Computed values

CoNi in Pmma, #51 by GGA-PBEsol => magnetic moment per atom 1.18 μ_B/atom [measured: CoNi (alloy, Fm-3m): saturation moment per atom = 1.235 μB (magnetic induction)]
Fe2Rh5Cu in I4/mmm, #139 by GGA-PBEsol => magnetic moment per atom 0.00 μ_B/atom